{"formula": "c-BP", "case": "(110)-plane biaxial strain: -0.75%", "xc": "GGA-PBEsol", "isotropic Poisson ratio (VRH)": 0.144, "longitudinal acoustic velocity (polycrystalline average) [km s⁻¹]": 11.45, "aggregate shear-wave velocity VS [km s⁻¹]": 7.389, "elastic-constant Debye temperature TD [K]": 1073, "experiment": "unstrained BP (F-43m): Poisson's ratio 0.19, Debye temperature 985 K"}
{"formula": "Ta₃W₃Al₂", "sg": "R32", "xc": "GGA-PBEsol", "c33 [GPa]": 341.4, "c44 [GPa]": 122.2, "isotropic Poisson ratio (VRH)": 0.303, "longitudinal acoustic velocity (polycrystalline average) [km s⁻¹]": 4.929, "aggregate shear-wave velocity VS [km s⁻¹]": 2.619, "elastic-constant Debye temperature TD [K]": 345.2}
{"formula": "α′-Ag₃In", "xc": "r2SCAN+D3(BJ)", "mean magnitude of the group velocity on the Fermi surface [10⁵ m/s]": 12.82}
{"formula": "ScAlNAs", "sg": "P3m1", "xc": "MACE-MPA-0 (machine-learned potential)", "c44 [GPa]": 12.45, "isotropic Poisson ratio (VRH)": 0.402, "longitudinal acoustic velocity (polycrystalline average) [km s⁻¹]": 5.434, "aggregate shear-wave velocity VS [km s⁻¹]": 2.203, "elastic-constant Debye temperature TD [K]": 282.0}
{"formula": "LiPdAl2", "sg": "Fm-3m", "xc": "GGA-PBEsol", "electronic density of states near the Fermi level (within about 0.2 eV) [states/eV per atom]": 0.224, "mean magnitude of the group velocity on the Fermi surface [10⁵ m/s]": 10.73, "polycrystalline shear modulus in the Voigt-Reuss-Hill approximation [GPa]": 61.58, "modulus of elasticity (Hill average) [GPa]": 156.6, "c11 [GPa]": 151.9, "c12 [GPa]": 95.29}
{"formula": "Lu₃PbC", "sg": "Pm3̄m", "case": "constrained to the Sc₃PbC lattice", "xc": "GGA-PBEsol", "calculated VBM–CBM gap [eV]": 0.0}
{"formula": "zinc-blende ZnS", "sg": "F-43m", "case": "+1.5% uniaxial strain along [111], other dimensions held", "xc": "GW (G0W0 from PBE)", "calculated VBM–CBM gap [eV]": 3.3, "experiment": "unstrained ZnS (zincblende, F-43m): band gap 3.8 eV (direct)"}
{"formula": "NaCl-type AgCl", "xc": "GGA-PBE", "average volume per atom [Å^3/atom]": 22, "experiment": "volume 21.33 Å³/atom (diffraction)"}